Computed values

As measured, unstrained MgSiN2 (wurtzite-derived orthorhombic, Pna21) has a highest zone-centre phonon of 1026 cm⁻¹ (powder, Raman). With DFT-r2SCAN, we obtain for orthorhombic magnesium silicon nitride in Pna2_1 (uniaxial [100] strain of +2.4%, laterally clamped) (remark: without LO-TO splitting) a highest zone-center phonon frequency of 955 cm-1.
Calculations on IrLiNbTl in F-43m with BLYP yield a volume of 17.4 Å³/atom.
Calculations on CdMgP4Si2 in I-4 with DFT (LDA) yield a mean electron effective mass of 0.39 m_e.
With DFT-PBEsol, we obtain for CuSiSr in P-6m2 a resistivity times mean free path, ρλ (in the basal plane) of 10.22 10⁻¹⁶ Ω m² and a resistivity times mean free path, ρλ (along c) of 55.92 10⁻¹⁶ Ω m².
Calculations on Cs2NiF5 in P4/mmm with PBEsol+U yield a calculated band gap of 2.79 eV.
Calculations on AgCu3Ni in Imm2 (-3% isotropic strain within the (001) plane) with DFT-PBEsol yield a density of states within about 0.2 eV of the Fermi level of 0.478 states/eV per atom, an energy relative to the unstrained cell of 11.83 meV/atom and a mean in-plane stress, positive in tension of -4.851 GPa.
With DFT (LDA), we obtain for AgF6NaPt in P312 (remark: doubtful) a hole mass (harmonic mean over directions) of 4.395 m_e.
With MVS, we obtain for GaIn3P3Sb in Cm a hole mass (harmonic mean over directions) of 0.235 m_e.